Relaxed structures from a DFT study of C on Al's site in MgAl2O4 (Fd-3m)

They can include metastable forms and reference structures, such as a clean host or a free molecule. Learned potentials proposed many of the starting structures, and made any amorphous part.

A periodic cell (Al23CMg12O48, charge -3), relaxed in r2SCAN with forces of up to 0.28 eV/Å left:
84
Lattice="-8.0847 -4.0424 4.0424 -4.0424 4.0424 8.0847 -4.0424 8.0847 -4.0424" pbc="T T T"
Al -3.999 6.164 -2.044
Al -6.074 8.093 -1.996
O -5.952 6.188 -1.949
O -9.9 3.969 -0.176
Al -8.022 3.994 -0.098
O -4.209 6.175 -0.087
O -6.028 7.944 -0.093
Al -1.972 2.038 0.021
O -6.085 4.123 0.017
O -7.936 5.865 -0.001
Al -6.074 6.028 -0.039
O -3.903 1.941 0.112
Mg -11.177 4.891 0.93
Mg -7.079 1.068 1.022
Mg -7.133 9.065 1.061
O -7.88 4.009 1.707
O -8.305 7.808 1.817
O -3.935 0.142 1.925
O -2.116 1.944 1.934
O -6.197 5.924 1.891
Al -8.171 5.999 1.941
O -10.12 2.027 1.993
Al -4.015 2.057 2.031
Al -6.048 4.047 1.979
O -10.127 6.093 1.973
Al -10.091 8.029 2.029
Al -10.024 0.07 2.087
O -5.905 2.154 2.13
O -4.124 3.969 2.127
O -8.138 -0.085 2.164
O -12.292 3.993 2.221
Mg -5.035 -0.986 3.1
Mg -9.003 3.323 3.107
Mg -5.16 7.066 3.09
O -8.472 5.399 3.621
O -10.411 7.792 3.788
O -4.137 2.173 3.943
O -5.935 3.991 3.936
Al -10.163 6.002 3.948
O -8.15 -1.897 3.959
O -9.949 -0.089 3.966
Al -8.057 0.052 4.05
Al -4.037 4.08 4.045
O -6.208 0.179 4.1
O -7.962 2.007 4.146
Al -6.062 2.074 4.057
Al -12.218 4.006 4.107
O -10.402 4.019 4.232
O -12.129 5.854 4.191
O -6.078 8.262 4.298
O -7.864 10.433 4.262
C -7.772 7.583 4.763
Mg -11.096 1.064 5.029
Mg -7.168 5.33 5.013
Mg -11.059 9.067 4.996
O -8.029 0.184 5.884
O -3.896 4.173 5.948
O -10.232 5.923 5.92
O -6.156 1.928 5.963
O -12.093 4.121 6.036
Al -12.158 6.023 6.044
Al -14.12 8.078 6.048
Al -8.064 2.066 6.052
Al -10.143 4.043 6.069
O -12.216 7.937 6.1
O -9.99 2.151 6.208
O -8.19 3.979 6.186
O -14.071 6.167 6.175
O -7.852 8.367 6.15
O -5.843 6.152 6.251
Mg -9.022 7.043 6.957
Mg -8.99 -0.979 7.088
Mg -5.047 3.058 7.072
O -12.222 6.145 7.909
O -8.177 2.171 7.982
O -9.99 3.965 7.994
Al -10.086 2.048 8.098
Al -8.073 4.075 8.082
Al -14.178 6.096 8.121
O -10.19 0.135 8.183
O -12.003 1.943 8.206
O -6.169 4.178 8.221
O -10.183 1.937 9.997
Al -12.087 2.036 10.136

A periodic cell (Al23CMg12O48, charge -2, atomic moments summing to 0.6 μB), relaxed in r2SCAN with forces of up to 0.33 eV/Å left:
84
Lattice="-8.0847 -4.0424 4.0424 -4.0424 4.0424 8.0847 -4.0424 8.0847 -4.0424" pbc="T T T"
Al -4.014 6.153 -2.063
O -5.95 6.175 -1.96
O -9.932 3.981 -0.166
Al -8.04 4.004 -0.094
O -4.207 6.135 -0.138
O -6.018 7.937 -0.108
Al -1.994 2.048 0.014
O -6.104 4.124 0.011
O -7.95 5.877 0.01
Al -6.086 6.026 -0.046
O -3.914 1.955 0.1
Mg -11.176 4.951 0.948
Mg -7.066 1.08 1.015
Mg -7.131 9.06 1.047
O -7.891 4.005 1.709
O -3.936 0.143 1.913
O -2.128 1.942 1.922
O -6.195 5.916 1.887
O -8.261 7.812 1.887
Al -2.037 0.007 2.028
O -10.131 2.016 1.992
Al -4.023 2.056 2.03
Al -6.054 4.039 1.979
Al -8.166 5.995 1.961
O -10.12 6.117 2.004
O -5.908 2.152 2.134
O -4.133 3.969 2.127
Al -10.056 8.042 2.069
O -8.129 -0.062 2.171
Al -9.956 0.144 2.166
O -12.29 3.982 2.192
Mg -5.041 -0.986 3.079
Mg -8.997 3.321 3.126
Mg -5.159 7.057 3.07
O -8.479 5.376 3.643
O -8.174 -1.883 3.949
O -4.137 2.17 3.943
O -5.939 3.98 3.936
O -10.242 7.812 3.863
O -9.952 -0.061 3.993
Al -4.048 4.078 4.045
Al -10.162 5.995 3.959
Al -8.032 0.043 4.091
O -6.186 0.167 4.127
Al -6.056 2.061 4.065
Al -12.218 4.006 4.086
O -7.961 1.987 4.163
O -10.414 4.006 4.232
O -12.116 5.877 4.175
O -7.886 10.341 4.24
O -6.159 8.244 4.315
C -7.49 7.601 4.664
Mg -7.142 5.253 4.985
Mg -11.078 9.06 4.995
Mg -11.11 1.08 5.057
O -7.998 0.167 5.936
O -10.236 5.916 5.93
O -6.151 1.923 5.973
O -12.113 4.123 6.021
O -3.92 4.188 5.952
Al -12.169 6.025 6.037
O -7.816 8.254 5.974
Al -8.06 2.061 6.068
Al -10.146 4.039 6.07
O -12.232 7.936 6.108
O -9.991 2.152 6.215
O -8.189 3.98 6.185
O -14.085 6.171 6.176
O -5.893 6.214 6.229
Mg -9.056 7.056 6.967
Mg -9.044 -0.985 7.084
Mg -5.049 3.056 7.076
O -12.263 6.131 7.916
O -8.181 2.17 7.988
O -9.997 3.968 7.99
Al -10.093 2.055 8.101
Al -8.079 4.078 8.077
Al -14.189 6.149 8.11
O -10.211 0.142 8.189
O -12.023 1.955 8.209
O -6.172 4.189 8.204
O -10.202 1.941 9.996
Al -10.097 0.005 10.088
Al -12.109 2.047 10.13

A periodic cell (Al23CMg12O48, charge -2, atomic moments summing to 0.6 μB), relaxed in r2SCAN with forces of up to 0.31 eV/Å left:
84
Lattice="-8.0847 -4.0424 4.0424 -4.0424 4.0424 8.0847 -4.0424 8.0847 -4.0424" pbc="T T T"
Al -3.999 6.021 -2.031
Al -6.035 8.043 -2.008
O -5.938 6.165 -1.888
O -9.905 3.999 -0.097
O -4.149 6.206 -0.061
O -5.973 7.939 -0.089
Al -2.006 1.994 0.017
Al -8.036 4.018 -0.014
Al -6.016 6.016 0.025
O -3.927 1.871 0.131
O -6.138 4.095 0.085
O -7.909 5.936 0.175
Mg -6.855 9.31 0.872
Mg -7.132 0.984 1.015
Mg -11.095 4.993 1.038
O -3.931 0.067 1.939
O -7.919 4.021 1.881
O -6.053 5.767 1.92
O -10.139 1.944 1.988
O -2.128 1.874 1.953
Al -4.031 1.972 2.028
Al -6.009 3.944 1.993
O -5.937 2.063 2.141
O -4.108 3.865 2.127
Al -8.012 5.841 2.124
O -9.915 6.207 2.07
O -8.155 -0.152 2.19
O -12.244 3.978 2.208
O -8.351 8.678 2.195
C -7.502 7.793 2.359
Mg -5.133 7.077 3.024
Mg -5.037 -1.047 3.107
Mg -9.082 3.072 3.091
O -4.155 2.122 3.929
O -5.932 3.887 3.938
O -8.251 5.829 3.908
O -10.251 7.886 3.876
O -8.174 -1.959 3.964
O -9.955 -0.161 3.982
Al -8.093 -0.021 4.046
Al -4.04 4.041 4.043
Al -6.074 2.004 4.072
Al -12.129 4.034 4.071
Al -10.046 6.094 4.062
O -6.157 0.111 4.217
O -7.981 1.903 4.152
O -10.262 4.138 4.18
O -12.084 5.917 4.193
O -5.947 8.266 4.241
O -7.863 10.309 4.277
Mg -11.128 0.977 5.012
Mg -11.07 9.098 5.049
Mg -7.046 5.012 5.089
O -8.045 0.116 5.925
O -6.278 1.966 5.978
O -3.924 4.142 5.954
O -12.033 4.152 5.99
O -10.217 5.945 5.964
Al -6.109 8.091 6.05
Al -6.199 0.013 6.146
Al -8.132 2.035 6.063
Al -10.138 4.046 6.076
Al -12.106 6.078 6.086
Al -14.118 8.109 6.108
O -10.025 2.12 6.177
O -8.229 3.927 6.198
O -5.937 6.142 6.2
O -13.995 6.241 6.213
O -12.205 8.008 6.171
O -7.892 8.263 6.22
Mg -9.048 7.051 7.036
Mg -9.066 -1.008 7.084
Mg -5.017 2.97 7.093
O -8.222 2.119 7.989
O -10.013 3.921 7.993
O -12.188 6.199 7.963
Al -10.123 2.017 8.096
Al -8.091 4.017 8.104
Al -14.157 6.053 8.147
O -10.214 0.092 8.208
O -12.024 1.897 8.196
O -6.178 4.123 8.207
O -10.209 1.915 10.01
Al -12.13 2.008 10.125

A periodic cell (Al23CMg12O48, charge -2, atomic moments summing to 0.6 μB), relaxed in r2SCAN with forces of up to 0.32 eV/Å left:
84
Lattice="-8.0847 -4.0424 4.0424 -4.0424 4.0424 8.0847 -4.0424 8.0847 -4.0424" pbc="T T T"
Al -4.013 6.084 -2.064
Al -2.107 4.036 -1.984
O -5.934 6.218 -1.956
O -3.833 4.35 -1.697
O -5.965 8.015 -0.158
O -9.96 4.046 -0.124
Al -6.007 6.062 -0.1
O -4.119 6.307 -0.123
Al -1.995 2.027 0.012
Al -8.058 4.072 -0.03
O -6.166 4.098 0.023
O -7.916 5.934 0.003
O -3.931 1.913 0.088
Mg -7.059 9.165 0.943
Mg -7.114 1.039 0.99
Mg -11.063 5.117 1.053
O -6.039 5.936 1.718
O -8.311 8.009 1.665
O -10.111 1.923 1.843
O -3.934 0.135 1.896
O -2.122 1.939 1.903
Al -6.043 4.063 1.94
O -7.923 4.228 1.898
Al -7.962 6.245 1.914
Al -1.998 0.031 2.006
Al -4.044 2.048 1.978
O -8.248 -0.112 2.073
O -5.96 2.155 2.085
O -12.217 4.021 2.139
O -4.135 3.952 2.082
Al -10.061 8.131 2.054
O -9.873 6.138 2.226
Mg -9.102 3.129 2.997
Mg -5.101 7.005 3.001
Mg -5.032 -0.957 3.07
C -7.393 6.77 3.816
O -10.275 7.979 3.846
O -8.149 -1.905 3.93
O -4.156 2.179 3.874
O -5.942 3.95 3.886
O -9.925 -0.122 3.974
Al -8.087 0.031 4.009
O -6.252 0.163 4.049
Al -6.08 2.042 4.002
Al -12.145 4.093 4.034
Al -4.04 4.06 4.004
O -8.005 1.978 4.114
Al -10.148 6.197 4.121
O -10.211 4.224 4.182
O -12.09 5.956 4.178
O -6.444 7.818 4.2
O -7.914 10.254 4.218
O -8.346 6.397 4.753
Mg -11.151 1.02 4.931
Mg -11.121 9.128 5.048
Mg -7.016 4.989 5.118
O -7.981 0.141 5.89
O -6.194 1.972 5.909
O -3.931 4.17 5.927
Al -8.105 2.031 6.033
O -12.088 4.153 5.975
O -10.363 5.942 6.04
O -10.032 2.137 6.149
Al -10.155 4.06 6.065
Al -12.196 6.065 6.083
O -12.263 7.984 6.149
O -8.226 3.926 6.182
O -5.929 6.135 6.237
O -14.089 6.208 6.195
Mg -9.036 7.041 6.904
Mg -9.056 -0.959 7.054
Mg -5.04 3.021 7.075
O -8.221 2.152 7.961
O -10.023 3.943 7.973
O -12.328 6.172 7.975
Al -10.118 2.044 8.066
Al -8.095 4.057 8.079
Al -14.24 6.226 8.089
O -10.214 0.13 8.179
O -12.021 1.917 8.181
O -6.178 4.161 8.187
O -10.212 1.953 9.981
Al -10.105 0.054 10.095
Al -12.13 2.037 10.106

A periodic cell (Al51CMg26O104, charge -3), relaxed in r2SCAN:
182
Lattice="12.1271 4.0424 0 4.0424 0 12.1271 0 -12.1271 4.0424" pbc="T T T"
Mg 9.054 1.037 1.022
O 9.992 -2.151 1.907
O 1.911 -2.095 1.932
O 4.196 0.095 1.855
O 12.228 0.15 1.932
Al 2.01 -4.022 2.028
Al 8.094 -2.034 2.012
Al 6.08 0.01 1.978
Al 12.118 2.042 2.037
O 3.923 -4.129 2.126
O 6.191 -1.922 2.113
O 7.992 -0.137 2.128
O 10.201 2.126 2.139
Mg 7.09 -5.047 3.043
Mg 11.101 -1.001 3.002
Mg 3.041 -0.936 3.032
O 6.2 -8.195 3.898
O 12.005 -5.972 3.918
O 3.927 -5.921 3.917
O 10.203 -4.167 3.897
O 2.119 -4.141 3.925
O 7.991 -1.932 3.92
O 6.194 -0.163 3.924
O 11.989 2.125 3.943
O 4.185 -10.284 4.019
Al 2.003 -6.074 4.025
Al 10.102 -6.075 4.041
Al 4.032 -4.029 4.038
Al 12.107 -4.035 4.01
Al 6.068 -2.029 4.023
Al 8.082 -0.012 4.043
Al 10.068 2.016 4.045
Al 8.083 -8.097 4.054
O 1.826 -7.959 4.078
O 5.951 -3.921 4.136
O 4.145 -2.118 4.134
O 12.207 -2.102 4.13
O 9.992 -7.986 4.159
O 8.198 -6.184 4.152
O 1.866 0.111 4.18
O 9.988 0.097 4.152
O 8.181 1.886 4.171
Mg 5.081 -7.046 5.029
Mg 9.126 -3.034 5.032
Mg 13.13 1.013 5.05
Mg 1 -11.129 5.057
Mg 5.234 0.948 5.214
O 6.102 -10.262 5.745
O 3.817 -8.209 5.746
Al 4.065 -9.991 5.874
O 1.889 -6.162 5.927
O 9.997 -6.181 5.949
O 4.147 -3.922 5.937
O 12.181 -3.925 5.883
O 5.955 -2.119 5.935
O 8.159 -8.003 5.965
Al 12.129 -2.033 6.048
O 8.189 0.09 5.966
O 9.995 1.885 5.962
Al 2.047 -8.09 6.086
Al 10.061 -8.092 6.083
Al 8.075 -6.077 6.08
O 7.994 -4.133 6.127
Al 6.076 -4.037 6.064
Al 4.04 -2.026 6.056
Al 10.103 -0.009 6.063
O 2.151 -10.071 6.194
O 11.99 -8.193 6.19
O 6.185 -5.923 6.161
O 2.129 -1.912 6.164
O 10.216 -1.907 6.17
O 3.944 -0.141 6.193
O 12.012 -0.11 6.163
Mg 3.056 -5.099 7.078
Mg 11.135 -5.042 7.068
Mg 7.079 -1.036 7.092
Mg 6.85 -9.187 7.183
C 4.627 -9.912 7.734
O 1.84 -8.257 7.881
O 8.034 -5.87 7.948
O 6.243 -4.075 7.942
O 10.175 -8.214 7.99
O 3.942 -1.933 7.976
O 12.025 -1.903 7.972
O 10.229 -0.111 7.973
Al 1.902 -10.041 8.107
Al 12.085 -8.1 8.11
Al 6.041 -6.053 8.13
Al 8.108 -4.026 8.055
Al 10.129 -2.019 8.084
Al 4.046 -0.014 8.086
Al 12.146 -0.006 8.069
Al 14.164 2.005 8.067
O 12.14 -6.228 8.217
O 10.018 -3.913 8.185
O 8.227 -2.121 8.188
O 5.96 0.098 8.203
O 14.042 0.107 8.176
O 12.247 1.91 8.17
O 6.273 -7.816 8.326
O 4.246 -5.87 8.296
O 3.687 -10.05 8.643
Mg 9.002 -7.087 9.078
Mg 5.039 -3.106 9.086
Mg 13.165 -3.038 9.094
Mg 9.115 0.975 9.124
O 12.191 -8.018 10.016
O 8.212 -3.914 9.992
O 10.004 -2.128 9.988
O 4.148 0.094 9.996
O 12.248 0.117 9.97
O 14.047 1.918 9.968
Al 8.097 -10.093 10.146
Al 14.125 -8.074 10.111
Al 6.054 -8.028 10.112
O 13.894 -6.193 10.087
Al 4.086 -6.072 10.093
O 6.019 -6.07 10.078
Al 12.059 -6.089 10.124
Al 10.103 -4.041 10.098
Al 8.079 -2.035 10.093
Al 6.057 -0.019 10.106
Al 14.162 0 10.109
Al 12.159 2.038 10.068
O 10.17 -5.959 10.223
O 11.99 -4.151 10.217
O 6.156 -1.932 10.209
O 14.25 -1.892 10.232
O 7.965 -0.15 10.195
O 10.255 2.135 10.168
O 6.238 -9.98 10.326
O 8.048 -8.211 10.312
O 4.269 -7.846 10.333
O 3.904 -4.081 10.291
Mg 3.079 -9.122 11.007
Mg 11.076 -9.109 11.138
Mg 11.167 -1.042 11.079
Mg 15.148 3.023 11.114
Mg 7.112 -4.995 11.17
O 12.064 2.129 11.942
O 14.259 -8.215 12.019
O 11.969 -5.954 12.034
O 10.204 -4.139 12.016
O 7.965 -1.932 12.003
O 6.173 -0.122 12.011
O 14.211 -0.085 12.036
Al 10.156 1.985 12.037
O 8.024 -10.021 12.076
O 6.256 -8.203 12.119
Al 10.087 -6.048 12.142
O 3.904 -5.867 12.087
Al 12.133 -4.051 12.111
Al 4.013 -4.014 12.149
Al 6.052 -2.015 12.133
Al 14.163 -2.023 12.119
Al 8.108 -0.031 12.098
O 4.156 -10.237 12.241
Al 6.094 -10.084 12.174
Al 8.105 -8.091 12.169
O 14.037 -3.958 12.211
O 12.245 -2.148 12.234
O 10.018 0.046 12.158
O 10.013 -7.957 12.271
O 8.207 -6.153 12.274
O 5.948 -3.896 12.265
O 4.141 -2.1 12.265
Mg 5.031 -7.077 13.075
Mg 13.142 -7.064 13.103
Mg 9.095 -3.019 13.137
O 12.238 -3.946 14.024
O 5.956 -10.234 14.067
Al 4.04 -10.113 14.137
O 8.226 -7.959 14.073
O 9.999 -6.146 14.056
Al 14.151 -4.063 14.111
O 3.917 -8.204 14.225
O 12.04 -8.177 14.238
Al 10.13 -8.061 14.155
Al 8.078 -6.051 14.16
O 14.253 -5.976 14.25
O 6.158 -5.936 14.239
Mg 7.075 -9.059 15.183

A periodic cell (Al51CMg26O104, charge -2, atomic moments summing to 0.6 μB), relaxed in r2SCAN:
182
Lattice="12.1271 4.0424 0 4.0424 0 12.1271 0 -12.1271 4.0424" pbc="T T T"
Mg 9.071 1.015 1.032
O 10.003 -2.159 1.91
O 1.912 -2.115 1.928
O 4.185 -0.034 1.853
O 12.228 0.14 1.928
O 6.062 1.731 1.895
Al 2.008 -4.031 2.023
Al 8.114 -2.06 2.023
Al 6.113 -0.094 1.991
Al 12.125 2.039 2.035
O 3.923 -4.144 2.13
O 6.204 -1.971 2.129
O 8.01 -0.176 2.128
O 10.205 2.137 2.129
Mg 7.1 -5.036 3.021
Mg 11.091 -0.993 3.001
Mg 3.028 -0.995 3.072
O 6.185 -8.216 3.933
O 12.021 -5.957 3.924
O 3.904 -5.927 3.912
O 10.202 -4.168 3.896
O 2.115 -4.137 3.925
O 7.988 -1.941 3.934
O 6.187 -0.158 3.927
O 11.985 2.128 3.939
Al 8.097 -8.094 4.047
Al 10.111 -6.071 4.037
Al 1.98 -6.048 4.04
Al 4.029 -4.027 4.044
Al 12.105 -4.033 4.009
Al 6.076 -2.042 4.048
Al 8.076 -0.011 4.041
Al 10.071 2.025 4.038
O 9.998 -7.978 4.147
O 12.191 -2.121 4.113
O 9.979 0.109 4.149
O 8.167 1.901 4.135
O 4.19 -10.253 4.184
O 1.893 -7.949 4.176
O 8.186 -6.179 4.153
O 5.954 -3.952 4.155
O 4.16 -2.136 4.152
O 1.844 0.067 4.161
Mg 5.25 -6.847 4.891
Mg 9.13 -3.033 5.04
Mg 1.022 -11.112 5.056
Mg 5.078 0.99 5.07
Mg 13.121 1.018 5.053
O 8.193 -7.976 5.946
O 10.008 -6.171 5.943
O 1.785 -6.103 5.94
O 4.152 -3.937 5.945
O 12.127 -3.913 5.892
O 5.958 -2.13 5.949
O 9.975 1.911 5.949
Al 12.072 -1.985 6.043
O 8.181 0.107 5.952
O 2.199 -9.945 6.084
Al 1.855 -8.056 6.122
Al 10.095 -8.082 6.071
Al 8.107 -6.045 6.091
Al 6.089 -4.022 6.095
Al 4.04 -2.036 6.073
Al 10.081 0.018 6.068
Al 14.143 4.037 6.055
Al 4.09 -10.329 6.151
O 12.005 -8.186 6.176
O 3.752 -7.489 6.203
O 6.226 -5.892 6.191
O 8.016 -4.126 6.153
O 2.129 -1.922 6.171
O 10.194 -1.886 6.175
O 3.938 -0.133 6.186
O 11.977 -0.079 6.165
C 4.592 -8.376 6.371
Mg 6.985 -9.075 7.054
Mg 3.043 -5.109 7.077
Mg 11.128 -5.058 7.1
Mg 7.076 -1.02 7.084
O 3.851 -10.353 7.93
O 1.851 -8.275 7.898
O 10.187 -8.2 7.979
O 8.035 -5.896 7.968
O 6.256 -4.078 7.967
O 3.935 -1.931 7.982
O 12.004 -1.896 7.975
O 10.212 -0.099 7.981
Al 2.062 -10.07 8.089
Al 12.102 -8.09 8.103
Al 6.042 -6.065 8.138
Al 8.111 -4.03 8.078
Al 10.115 -2.009 8.097
Al 4.044 -0.016 8.086
Al 12.13 0.003 8.078
Al 14.15 2.007 8.08
O 12.193 -6.225 8.205
O 10.017 -3.913 8.198
O 8.22 -2.113 8.201
O 5.956 0.098 8.204
O 14.028 0.11 8.184
O 12.228 1.916 8.192
O 6.179 -7.885 8.277
O 4.251 -5.84 8.309
Mg 9.039 -7.086 9.1
Mg 5.035 -3.107 9.091
Mg 13.161 -3.035 9.092
Mg 9.098 0.996 9.115
O 12.221 -7.991 10.026
O 14.025 -6.191 10.006
O 8.217 -3.926 10.004
O 10.003 -2.135 10.004
O 4.15 0.094 10.002
O 12.237 0.117 9.987
O 14.027 1.919 9.99
Al 8.063 -10.093 10.106
Al 6.016 -8.058 10.09
Al 4.069 -6.087 10.087
O 6.019 -6.123 10.065
Al 12.119 -6.077 10.095
Al 10.113 -4.049 10.107
Al 8.08 -2.038 10.099
Al 6.057 -0.022 10.107
Al 14.158 -0.002 10.112
Al 12.13 2.018 10.101
O 6.176 -10.007 10.238
O 10.201 -5.965 10.225
O 12.013 -4.158 10.222
O 6.16 -1.93 10.211
O 14.246 -1.894 10.229
O 7.97 -0.128 10.214
O 10.221 2.119 10.225
O 8.011 -8.216 10.277
O 4.227 -7.883 10.271
O 3.901 -4.084 10.296
Mg 3.06 -9.095 11.081
Mg 11.088 -9.103 11.123
Mg 11.16 -1.042 11.093
Mg 15.158 3.015 11.117
Mg 7.103 -5.022 11.155
O 7.987 -10.03 12.037
O 14.259 -8.212 12.018
O 12.008 -5.965 12.023
O 10.218 -4.163 12.028
O 7.969 -1.944 11.996
O 6.18 -0.121 12.019
O 14.216 -0.097 12.041
O 12.027 2.125 12.008
Al 6.072 -10.105 12.138
O 6.226 -8.224 12.081
Al 8.083 -8.106 12.148
Al 10.105 -6.072 12.136
O 3.908 -5.889 12.074
Al 12.139 -4.056 12.116
Al 4.018 -4.025 12.145
Al 6.056 -2.024 12.133
Al 14.162 -2.022 12.12
Al 8.104 -0.044 12.102
Al 10.126 1.974 12.143
O 4.153 -10.239 12.247
O 14.04 -3.953 12.228
O 12.245 -2.155 12.239
O 10.015 0.046 12.191
O 10 -7.98 12.27
O 8.207 -6.173 12.268
O 5.951 -3.915 12.26
O 4.149 -2.108 12.265
Mg 5.039 -7.082 13.077
Mg 13.14 -7.087 13.126
Mg 9.09 -3.039 13.132
O 12.254 -3.956 14.025
O 5.961 -10.237 14.066
Al 4.05 -10.122 14.142
O 8.199 -7.984 14.076
O 9.993 -6.177 14.075
Al 8.062 -6.065 14.147
Al 14.162 -4.065 14.118
O 3.941 -8.209 14.24
Al 10.107 -8.1 14.159
O 6.149 -5.95 14.25
O 12.018 -8.195 14.261
O 14.262 -5.976 14.252
Mg 7.073 -9.11 15.213

A periodic cell (Al23CMg12O48, charge -2, atomic moments summing to 0.6 μB), relaxed in r2SCAN with forces of up to 0.33 eV/Å left:
84
Lattice="-8.0847 -4.0424 4.0424 -4.0424 4.0424 8.0847 -4.0424 8.0847 -4.0424" pbc="T T T"
Al -3.944 6.141 -1.978
Al -6.054 8.101 -1.997
O -5.913 6.224 -1.906
O -9.779 4.088 -0.209
Al -7.976 4.091 -0.061
Al -2.011 1.994 -0.041
Al -6.024 6.114 0.028
O -4.16 6.262 -0.029
O -6.006 8.015 -0.03
O -3.93 1.885 0.08
O -6.092 4.202 0.088
O -7.902 6.004 0.117
Mg -11.196 4.775 0.896
Mg -7.107 0.998 0.983
Mg -7.095 9.124 1.1
O -7.906 4.115 1.831
O -3.932 0.085 1.896
O -2.157 1.903 1.891
O -6.159 5.966 1.943
O -10.072 1.974 2.024
Al -4.042 1.998 1.992
Al -6.031 4.049 1.996
Al -8.094 5.988 2.044
O -10.061 6.079 2.031
O -8.152 -0.155 2.13
O -5.938 2.114 2.1
O -4.132 3.912 2.109
O -8.336 7.929 2.093
O -12.302 4.092 2.314
Mg -5.041 -1.067 3.008
Mg -9.016 3.146 3.078
Mg -5.073 7.122 3.072
C -8.666 8.58 3.408
O -8.267 5.839 3.826
O -9.993 7.937 3.754
O -8.19 -1.975 3.903
O -9.963 -0.156 3.943
O -4.151 2.1 3.922
O -5.936 3.908 3.904
Al -8.117 -0.031 3.975
Al -6.071 2.007 4.009
Al -4.029 4.019 4.03
Al -10.047 5.991 3.999
O -6.197 0.074 4.073
O -7.975 1.895 4.118
Al -12.155 4.093 4.116
O -10.262 4.116 4.189
O -11.973 6.008 4.192
O -5.911 8.369 4.204
O -7.67 10.803 4.425
Mg -11.11 0.998 4.986
Mg -7.061 5.042 5.031
Mg -10.991 9.124 4.997
Al -6.193 -0.134 5.9
O -8.02 0.075 5.896
O -6.216 1.883 5.877
O -3.92 4.116 5.923
O -10.152 5.967 5.933
Al -8.084 2.008 6.022
O -12.002 4.202 6
Al -14.09 8.1 6.038
Al -6.095 8.143 5.999
Al -10.095 4.048 6.062
Al -12.067 6.114 6.069
O -5.956 6.17 6.136
O -12.123 8.017 6.088
O -9.992 2.114 6.153
O -8.187 3.909 6.157
O -14 6.224 6.177
O -7.892 8.367 6.178
Mg -9.02 7.12 7.019
Mg -9.085 -1.067 7.051
Mg -4.966 2.843 7.123
O -8.169 2.1 7.942
O -12.12 6.261 7.933
Al -10.099 2.001 8.049
O -9.982 3.914 7.962
Al -8.06 4.019 8.063
Al -14.073 6.143 8.146
O -10.197 0.088 8.16
O -12.011 1.884 8.163
O -6.167 4.116 8.172
O -10.202 1.902 9.934
Al -12.133 1.994 10.082

A periodic cell (Al23CMg12O48, charge -2, net moment 1 μB), relaxed in HSE06:
84
Lattice="-8.0847 -4.0424 4.0424 -4.0424 4.0424 8.0847 -4.0424 8.0847 -4.0424" pbc="T T T"
Al -3.997 6.022 -2.028
Al -6.036 8.043 -2.008
O -5.939 6.163 -1.888
O -9.901 3.996 -0.099
O -4.158 6.206 -0.057
O -5.974 7.939 -0.092
Al -2.007 1.997 0.018
Al -8.033 4.014 -0.02
Al -6.022 6.019 0.03
O -3.926 1.872 0.133
O -6.137 4.102 0.091
O -7.911 5.931 0.175
Mg -6.833 9.329 0.854
Mg -7.132 0.986 1.015
Mg -11.103 4.983 1.03
O -3.931 0.07 1.94
O -7.918 4.018 1.877
O -6.063 5.769 1.931
O -10.14 1.947 1.992
O -2.129 1.875 1.954
Al -4.031 1.975 2.029
Al -6.005 3.946 1.997
O -5.935 2.066 2.145
O -4.108 3.869 2.129
Al -8.024 5.829 2.122
O -9.927 6.199 2.067
O -8.147 -0.153 2.195
O -12.248 3.977 2.211
O -8.353 8.665 2.164
C -7.532 7.791 2.327
Mg -5.125 7.083 3.033
Mg -5.036 -1.046 3.109
Mg -9.081 3.073 3.097
O -4.152 2.128 3.929
O -5.93 3.887 3.942
O -8.262 5.816 3.9
O -10.25 7.88 3.863
O -8.178 -1.957 3.962
O -9.951 -0.161 3.983
Al -8.095 -0.018 4.044
Al -4.039 4.043 4.045
Al -6.073 2.005 4.076
Al -12.133 4.032 4.075
Al -10.051 6.086 4.055
O -6.162 0.112 4.216
O -7.978 1.907 4.158
O -10.27 4.131 4.184
O -12.082 5.913 4.194
O -5.932 8.271 4.254
O -7.86 10.307 4.279
Mg -11.126 0.981 5.01
Mg -11.068 9.093 5.044
Mg -7.052 5.015 5.087
O -8.05 0.116 5.922
O -6.278 1.962 5.984
O -3.919 4.143 5.955
O -12.029 4.156 5.993
O -10.213 5.946 5.96
Al -6.104 8.096 6.049
Al -6.217 0.002 6.137
Al -8.131 2.038 6.067
Al -10.137 4.047 6.076
Al -12.104 6.077 6.085
Al -14.114 8.11 6.109
O -10.022 2.121 6.18
O -8.229 3.927 6.203
O -5.937 6.142 6.202
O -13.991 6.243 6.213
O -12.203 8.008 6.168
O -7.888 8.266 6.218
Mg -9.046 7.058 7.039
Mg -9.062 -1.011 7.088
Mg -5.016 2.98 7.099
O -8.222 2.121 7.991
O -10.011 3.919 7.995
O -12.183 6.202 7.959
Al -10.121 2.017 8.097
Al -8.092 4.019 8.107
O -10.212 0.092 8.21
O -12.02 1.895 8.198
O -6.181 4.126 8.21
Al -14.154 6.046 8.15
O -10.206 1.913 10.011
Al -12.128 2.009 10.125
